Computed values

When InGa3P3Sb (Pmm2) (-1.2% uniaxial strain along [100]) is calculated with GFN1-xTB (tight binding), the mean atomic volume is 24.2 Å³/atom.
We ran GGA-PBE on rhombohedral PtLiF6 (#148) ((0001) biaxial strain, ε = +1.5%) and found that its mean atomic volume is 13.1 Å³/atom.
Experiment gives unstrained ZrO2 (P42/nmc) a volume of 11.16 Å³/atom (diffraction). We ran CHGNet 0.3.0 (machine-learned potential) on ZrO2 (P42/nmc) (+1.2% biaxial strain in the (001) plane) and found that its mean atomic volume is 11.9 Å³/atom.
When trigonal Cd5Mg3 (#156) (-3% uniaxial strain parallel to [1-100]) is calculated with GGA-PBEsol, the mean atomic volume is 20.9 Å³/atom.
We ran PET-OMat-S (machine-learned potential) on hexagonal GaAuHf (#187) ((0001) biaxial strain, ε = +3%) (remark: doubtful) and found that its mean atomic volume is 18.4 Å³/atom.
When orthorhombic AgCoSi2 (#31) (at a pressure of 6 GPa) is calculated with PET-OMat-S (machine-learned potential), the mean atomic volume is 13.6 Å³/atom.
When tetragonal Ti2CN (#123) (+2% uniaxial strain parallel to [100]) is calculated with GFN1-xTB (tight binding), the mean atomic volume is 9.6 Å³/atom.
When Sr2NbRuO6 (I4/m) is calculated with MACE-MPA-0 (machine-learned potential), the mean atomic volume is 13.1 Å³/atom.
When ZrTa3Nb4N8 (P3m1) (+1.5% biaxial strain in the (0001) plane) is calculated with PET-OMAD-S (machine-learned potential), the mean atomic volume is 10.8 Å³/atom.
We ran MACE-MPA-0 (machine-learned potential) on hexagonal SnFe2Si (#187) and found that its mean atomic volume is 15.5 Å³/atom.
When H2SeO4 (P212121) is measured, the volume is 11.54 Å³/atom (diffraction). When orthorhombic H2SeO4 (#19) is calculated with r2SCAN+D3(BJ), the mean atomic volume is 10.8 Å³/atom.
We ran GGA-PBE on hexagonal Al2Fe2HoGe (#191) and found that its mean atomic volume is 15.8 Å³/atom.
When orthorhombic SnHf2GeO8 (#71) (at a pressure of 2.5 GPa) is calculated with GGA-PBE, the mean atomic volume is 11.8 Å³/atom.
When Ti3AlC2 (P63/mmc) (+2% uniaxial strain along [11-20]) is calculated with PET-MAD-S 1.6 (machine-learned potential), the mean atomic volume is 12.9 Å³/atom.
When TaC (Fm-3m) is measured, the volume is 11.04 Å³/atom (diffraction). When TaC (F-43m) is calculated with optB88-vdW, the mean atomic volume is 14.0 Å³/atom.
When trigonal ZnMg2O3 (#164) ((0001) biaxial strain, ε = -1%) is calculated with GGA-PBEsol, the mean atomic volume is 11.0 Å³/atom.
When rhombohedral BiSbTe3 (#160) is calculated with PET-OMat-S+D3(BJ) (machine-learned potential), the mean atomic volume is 32.9 Å³/atom.
We ran PBE+U on monoclinic Mn4InLiO10 (#6) and found that its mean atomic volume is 12.5 Å³/atom.
When orthorhombic TiZrPb2O6 (#25) is calculated with PET-MAD-S 1.6 (machine-learned potential), the mean atomic volume is 13.8 Å³/atom.
We ran Stillinger-Weber (force field) on orthorhombic Cd4SSe2Te (#25) (+2% uniaxial strain parallel to [010]) and found that its mean atomic volume is 28.7 Å³/atom.
We ran LDA on 2H-NbS2 (at a pressure of 0.5 GPa) and found that its mean atomic volume is 18.2 Å³/atom.
Experimentally, unstrained Si (Fd-3m) has a volume of 20.02 Å³/atom (diffraction). When beta-tin Si (+3% uniaxial strain parallel to [110]) is calculated with GFN1-xTB (tight binding), the mean atomic volume is 17.1 Å³/atom.
When PtZrSi (Pnma) is measured, the volume is 16.17 Å³/atom (295 K, diffraction). When orthorhombic PtZrSi (#62) is calculated with SevenNet-l3i5 (machine-learned potential), the mean atomic volume is 16.6 Å³/atom.
As measured, Ga2O3 (C2/m) has a volume of 10.44 Å³/atom (273 K, diffraction). When rhombohedral Ga2O3 (#148) is calculated with AM05, the mean atomic volume is 10.2 Å³/atom.